Computed values

Compound; Symmetry; System; Method; Remark; Result; expt.
hexagonal lanthanum oxysulfide; -; +3% (0001) biaxial strain; DFT-r2SCAN; -; volume 20.5 Å³/atom; unstrained La2O2S (P-3m1): volume = 19.70 Å³/atom (diffraction)
PdAgZnCd; F-43m; -; DFT-PBEsol; -; "elastic constant C44 51.94 GPa; Poisson's ratio (Hill average) 0.433"; -
Sc2V2O7; C2/m; collinear AFM, moments changing sign from one (110) plane to the next; DFT-HSE06; -; net magnetic moment 0.00 μB/atom; -
Sn3Ge2C7; P3m1; -; DFT-r2SCAN; -; density of states within about 0.4 eV of the Fermi level 0.052 states/eV per atom; -
ordered Si0.375Ge0.625; R3m; -1.5% (0001) biaxial strain; GFN1-xTB (tight binding); -; "energy relative to the unstrained cell 5.364 meV/atom; mean in-plane stress, positive in tension -2.501 GPa"; -
ordered Sn0.4Ge0.6; R3m; -; DFT-HSE06; -; theoretical band gap 0.00 eV; -
La2Y3LuO9; P3m1; -0.8% (10-10) biaxial strain; SevenNet-l3i5 (machine-learned potential); -; volume 14.6 Å³/atom; -
SrMg2O3; Immm; -; SCAN0; -; theoretical smallest direct gap 6.106 eV; -
Ba2TiSnO6; P4/mmm; +1.5% uniaxial strain along [001], other dimensions held; DFT-r2SCAN; -; "energy relative to the unstrained cell 2.371 meV/atom; uniaxial stress, positive in tension 4.253 GPa"; -
NbV2Ge6; C222; -; revTPSS; doubtful: it includes the strain energy of another functional's geometry; formation energy -0.40 eV/atom; -
Ta2CN; P-3m1; -; DFT (LDA); -; density of states within about 0.4 eV of the Fermi level 0.349 states/eV per atom; -
K2BaIrO4; I-4m2; +2% (001) biaxial strain, out-of-plane dimension fixed; DFT-PBEsol; -; net magnetic moment 0.00 μB/atom; -
Ca2ZnO2I2; C2/m; -; DFT-PBEsol; -; "hole mass (harmonic mean over directions) 0.647 m_e; median energy of the optical transitions 6.351 eV"; -
Co6PtGe4; P3m1; -; DFT-PBEsol; -; "transverse speed of sound in a polycrystal 2.108 km/s; elastic Debye temperature 304.2 K"; -
ordered Ga0.5Al0.5Te; P-6m2; -; B1WC; -; theoretical band gap 1.29 eV; -
Cu4InSn2Sb; Pmm2; -; DFT-r2SCAN; -; bulk modulus 82 GPa; -
CeIrAl4Ga2; P4/mmm; under +4.5% shear between [110] and [001]; DFT-HSE06; -; "density of states within about 0.2 eV of the Fermi level 0.353 states/eV per atom; energy relative to the unstrained cell 8.357 meV/atom; shear stress 3.271 GPa"; -
Cu3NS4; I-42m; lattice parameters set to Cu3BS4 values; r2SCAN+D3(BJ); -; density of states within about 0.2 eV of the Fermi level 0.281 states/eV per atom; -
Ag2InBi3; Amm2; +1.5% biaxial strain in the (001) plane, other dimensions held; PET-OMat-S (machine-learned potential); doubtful: it relaxed to a cell whose proportions differ from the given one's by over 8%; "energy relative to the unstrained cell 4.870 meV/atom; mean in-plane stress, positive in tension 1.767 GPa"; -
LiLa2AgO2Se2; P-4m2; -; r2SCAN+D4; -; hole mass (harmonic mean over directions) 0.593 m_e; -
Zr2Nb2Si3; C2/m; -; PET-OMat-S (machine-learned potential); -; bulk modulus 133 GPa; -
In3B3P2Sb3As; P1; -; DFT-r2SCAN; -; "density 5.515 g/cm³; mean distance to the nearest neighbour 2.295 Å; lattice constant a 5.449 Å; lattice constant b 5.942 Å; lattice constant c 8.591 Å; mean distance from the B site to its 4 nearest neighbours 2.249 Å"; -
VW4Ge3; I4/mcm; +1.5% (001) biaxial strain; DFT-r2SCAN; -; volume 15.0 Å³/atom; -
LiVBr4; P2/m; spin-parallel state; rVV10; -; "lattice constant a 6.076 Å; lattice constant b 3.770 Å; lattice constant c 6.553 Å; density 4.177 g/cm³; mean distance to the nearest neighbour 2.583 Å"; -